First-principles data

- Ca2AgCd (Fm-3m): DFT (LDA) mean atomic volume 24 Å3/atom
- rhombohedral HgZnSeTe (R3m, rhombohedral): Stillinger-Weber (force field) mean atomic volume 28 Å3/atom
- MnSe2 (P63/mmc): optB88-vdW (remark: not the ground state; doubtful) mean atomic volume 20 Å3/atom [experiment: MnSe2 (Pa-3): volume 22.02 Å³/atom (diffraction)]
- tetragonal TlAlS₂ (I4̄m2, tetragonal): revTPSS mean atomic volume 23 Å3/atom
- hexagonal HfIrGe (P6̄m2, hexagonal): rSCAN mean atomic volume 16 Å3/atom
- orthorhombic Ta₂CN (Amm2, orthorhombic): DFT (r2SCAN) mean atomic volume 12 Å3/atom
- MgIr2Sn2 (P-3m1), -0.75% biaxial strain in the (11-20) plane: OFR2 mean atomic volume 18 Å3/atom
- tetragonal HfZr₂Ag (P4/mmm, tetragonal): DFT (LDA) mean atomic volume 20 Å3/atom
- triclinic Cu₂Hg₂In₂TeS₅ (P1, triclinic): DFT-PBEsol mean atomic volume 24 Å3/atom
- rhombohedral BaPdZn₂ (R3̄m, rhombohedral), +3.6% biaxial strain parallel to (0001): HSE12s+SOC mean atomic volume 26 Å3/atom
- wolframite-type ZnMoO₄, -1.5% [001] uniaxial strain: LC-ωPBE mean atomic volume 11 Å3/atom [experiment: unstrained ZnMoO4 (P-1): volume 14.27 Å³/atom (diffraction)]
- tetragonal CaRhAl₄Si₂ (P4/mmm, tetragonal): PET-OMAD-S (machine-learned potential) mean atomic volume 18 Å3/atom
- trigonal CdZn₃S₃Se (P3m1, trigonal): PET-OMAD-S (machine-learned potential) mean atomic volume 21 Å3/atom
- cubic PdPt₃Al₈ (Pm3̄m, cubic): PET-OMAD-S (machine-learned potential) mean atomic volume 17 Å3/atom
- tetragonal ZnCN₂ (I4̄2d, tetragonal), -1% [110] uniaxial strain: PET-OMAD-S+D3(BJ) (machine-learned potential) mean atomic volume 13 Å3/atom [experiment: unstrained ZnCN2 (I-42d): volume 13.16 Å³/atom (293 K, diffraction)]
- tetragonal ZnTl₂Se₄ (I4̄, tetragonal): r2SCAN+D3(BJ) mean atomic volume 28 Å3/atom
- tetragonal Pd₂CuAu (P4/mmm, tetragonal): EAM (force field) mean atomic volume 15 Å3/atom
- orthorhombic CaMgRh₂N₂ (Fmmm, orthorhombic): MS-B86bl mean atomic volume 15 Å3/atom
- orthorhombic ZrInSn (Cmcm, orthorhombic): HSE12s mean atomic volume 23 Å3/atom
- tetragonal BaRu₂BP (I4mm, tetragonal): DFT (LDA) mean atomic volume 18 Å3/atom
- rhombohedral Mg₃SnTe₄ (R3̄m, rhombohedral): MACE-MPA-0 (machine-learned potential) mean atomic volume 28 Å3/atom
- monoclinic Zr₂HfNbSe₈ (C2/m, monoclinic), +2% biaxial strain parallel to (100): optPBE-vdW mean atomic volume 26 Å3/atom
- orthorhombic Ta₃WCo₂ (Fmm2, orthorhombic), +1.5% biaxial strain parallel to (001): EAM (force field) mean atomic volume 16 Å3/atom
- orthorhombic Cu₂InGaSe₂S₂ (Fmm2, orthorhombic): DFT-PBEsol mean atomic volume 21 Å3/atom
- RbLaSnBr6 (P312): DFT-PBEsol mean atomic volume 41 Å3/atom
- chalcopyrite CdSiAs2 (I-42d): DFT (r2SCAN) mean atomic volume 24 Å3/atom
- W2SeS2Te (Cm), -0.5% uniaxial strain along [001]: r2SCAN+rVV10 mean atomic volume 21 Å3/atom
- trigonal MgZn₂O₃ (P3m1, trigonal), +1% biaxial strain parallel to (0001): PET-OMAD-S+D3(BJ) (machine-learned potential) mean atomic volume 12 Å3/atom
- cubic RaHfO₃ (Pm3̄m, cubic): r2SCAN+D3(BJ)-ATM mean atomic volume 15 Å3/atom
- Li2Ga (Cmcm), -1% uniaxial strain along [010]: DFT (r2SCAN) mean atomic volume 15 Å3/atom [experiment: unstrained Li2Ga (Cmcm): volume 15.83 Å³/atom (diffraction)]
- orthorhombic OsB2 (Pmmn), -1% biaxial strain in the (001) plane: PET-OMat-S (machine-learned potential) mean atomic volume 9 Å3/atom [experiment: unstrained OsB2 (Pmmn): volume 9.18 Å³/atom (diffraction)]
- monoclinic BAl₂N₃ (Cc, monoclinic): DFT-PBEsol mean atomic volume 9 Å3/atom